Simulation summary

Zr5Ge3 (space group P63/mcm) (+2% uniaxial strain along [0001]) was studied in SevenNet-0 (machine-learned potential), where its cell volume per atom equals 20.3 Å³/atom.

Within GGA-PBEsol, Ru (+0.75% biaxial strain in the (10-10) plane) is found to have a cell volume per atom of 13.5 Å³/atom. Measurements on unstrained Ru (P63/mmc) find a volume of 13.57 Å³/atom (diffraction).

Within SCAN, Sc5In2N7 (space group C2/m) (-2.25% biaxial strain in the (001) plane) is found to have an electron effective mass m* of 0.41 m_e.

ordered ReS1.5Se0.5 (space group P3m1) (at 1.5 GPa) was studied in PBE+D3(BJ), where its electronic density of states near the Fermi level (within about 0.2 eV) equals 0.745 states/eV per atom.